When Zn3FeB6O13 (Cm) is calculated with r2SCAN+U, the mean linear thermal expansion at 300 K in the full quasi-harmonic approximation by r2SCAN+U is 3.3 10⁻⁶/K, the share of the positive part of the expansion at 300 K that modes with a negative Grüneisen parameter cancel, by r2SCAN+U is 2 % and the thermoelastic relaxation strength at 300 K by r2SCAN+U is 2.17 parts per thousand.
When a (100) slab of Ti3NbN4 (titanium niobium nitride) (Pm-3m) is calculated with r2SCAN, the surface energy is 1.5 J/m2.
When Fe5Co5Al6Si4 (iron cobalt aluminum silicide) (I-4) is calculated with r2SCAN, the shear modulus is 161 GPa and the Young's modulus is 391 GPa.
When MgTi3N4 (magnesium titanium nitride) (I4/mmm) is calculated with r2SCAN, the formation energy is -1.8 eV/atom.
When a (001) slab of kyanite (Al2SiO5) is calculated with r2SCAN, the ionization potential is 7.5 eV.
We ran r2SCAN on palladium dioxide (P-3m1) and found that its bulk modulus is 62 GPa.
When ScTi2B6 (scandium titanium boride) (P6/mmm) is calculated with r2SCAN, the magnetic moment is 0.0 μB/atom.
We ran r2SCAN on a (110) slab of Hf2ZrTi2N5 (hafnium zirconium titanium nitride) (I4/mmm) and found that its work function is 2.2 eV.
We ran HSE06 on indium(III) selenide (Cm) (carriers: both) and found that its electron mass in HSE06, in the lightest direction is 0.31 mₑ, its electron mass in HSE06, in the heaviest direction is 1.50 mₑ, its assured density-of-states mass of the electrons in HSE06 is 0.69 mₑ, its complexity factor of the electrons in HSE06 is 3.6, its assured complexity factor of the electrons in HSE06 is 2.1 and its least vertical distance from the electrons' band to the next, near its edge, in HSE06 is 0.08 eV.
We ran HSE06 on CoBO3 (R-3c) and found that its magnetic moment is 0.0 μB/atom.
When Cs2PdTe2 (cesium palladium telluride) (Pbam) is calculated with r2SCAN+rVV10, the formation energy is -0.8 eV/atom.
When a (11-21) slab of Y4Be4Al3Si (yttrium beryllium aluminum silicide) (P-6m2) is calculated with r2SCAN, the surface energy is 1.5 J/m2.
When silicon ditelluride (I-42d) is calculated with at 0 K, r2SCAN, the largest clamped Pockels coefficient r is 6.33 pm/V, the clamped n³r in the best direction is 133.2 pm/V and the largest clamped n³r over the permittivity along the field is 14.14 pm/V.
We ran HSE06 on the Ta-Ru-Zn-Sn compound Ta2Ru4ZnSn (P4/mmm) and found that its volume is 15 Å³/atom.
We ran HSE06 on La2GaAlO6 (lanthanum gallium aluminum oxide) (R-3) and found that its calculated band gap is 5.9 eV.
When Cd2(CN2)F2 (P-3m1) (wavelength: 248, thickness: 2000, diameter: 50, bias: 3, gap: HSE06, bands: semilocal) is calculated with HSE06, with r2SCAN's spin-orbit correction, the calculated band gap in the photodiode is 3.36 eV.
We ran r2SCAN on a (10-17) slab of Na6LaSb3 (sodium lanthanum antimonide) (R-3m) and found that its surface energy is 0.4 J/m2.
We ran r2SCAN+rVV10 on Sb4Se5S (P21) and found that its formation energy is -0.3 eV/atom.
When NbRe5Te8 (niobium rhenium telluride) (P1) (temperature: 300) is calculated with Boltzmann equation in r2SCAN+rVV10, the mean lattice thermal conductivity at 300 K by the Boltzmann equation in r2SCAN is 6.07 W/(m K), the lattice thermal conductivity in its worst direction at 300 K by the Boltzmann equation in r2SCAN is 5.66 W/(m K), the ratio of the best direction's lattice thermal conductivity to the worst's at 300 K by the Boltzmann equation in r2SCAN is 1.13, the mean width of the phonons, as a share of their frequency, at 300 K by the Boltzmann equation in r2SCAN is 0.57 % and the share of the lattice thermal conductivity that is tunnelling between modes at 300 K by the Boltzmann equation in r2SCAN is 0.73 %.
We ran r2SCAN+rVV10 on Tl6Ti2O6S (C2/m) and found that its calculated band gap is 1.7 eV.
When ZnAlAsSe (R3m) (temperature: 300) is calculated with Boltzmann equation in r2SCAN+rVV10, the mean lattice thermal conductivity in r2SCAN with dispersion forces at 300 K is 18.9 W/(m K), the lattice thermal conductivity in its worst direction at 300 K by the Boltzmann equation in r2SCAN is 16.57 W/(m K), the ratio of the best direction's lattice thermal conductivity to the worst's at 300 K by the Boltzmann equation in r2SCAN is 1.21, the mean width of the phonons, as a share of their frequency, at 300 K by the Boltzmann equation in r2SCAN is 0.63 % and the share of the lattice thermal conductivity that is tunnelling between modes at 300 K by the Boltzmann equation in r2SCAN is 0.32 %.
We ran r2SCAN+rVV10 on the cesium telluride (001) surface (Pnma) and found that its ionization potential is 3.0 eV. When Cs2Te (Pnma) is measured, the ionisation energy is 3.5 eV (photoemission threshold).
When orthorhombic perovskite lanthanum chromite is calculated with r2SCAN, the volume is 12 Å³/atom. When LaCrO3 (Pnma) is measured, the volume is 11.76 Å³/atom (293 K, diffraction).
When AlWO4 (aluminum tungsten oxide) (Pmn21) is calculated with PBEsol, the calculated band gap is 0.7 eV.
When Cd2InAsS2 (Imm2) is calculated with HSE06, the calculated band gap is 1.2 eV.
We ran r2SCAN on the HfSnGeO6 (101) surface (P42nm) and found that its surface energy is 1.2 J/m2.
When the (0001) surface of Co3Ir (P63/mmc) is calculated with r2SCAN, the surface energy is 2.2 J/m2.
When Mn5Fe3Si16 (P4/mmm) (double counting: fixed, bands: r2scan, kelvin: 600, wavelength: 5000) is calculated with r2SCAN+DMFT at 600 K with a fixed double counting, paramagnetic, from the conductivity under 0.5 eV, the plasma energy of the conductivity under 0.5 eV by DMFT is 3.00 eV.
We ran an independent-particle absorption spectrum (r2SCAN, shifted to HSE06's gap) on Ba2AuO3 (barium gold oxide) (C2/m) and found that its calculated height of the onset of absorption above the band gap is 0.36 eV, its birefringence at 589 nm is 0.754 and its refractive index at 589 nm is 2.49.
We ran r2SCAN on the calcium pyrovanadate (110) surface (P-1) and found that its surface energy is 0.6 J/m2.
We ran HSE06 on NaSnSi2As3 (P63) and found that its calculated least direct gap is 0.46 eV and its calculated band gap with spin-orbit coupling is 0.21 eV.
We ran HSE06 on chalcopyrite MgSnAs2 and found that its calculated band gap is 1.3 eV.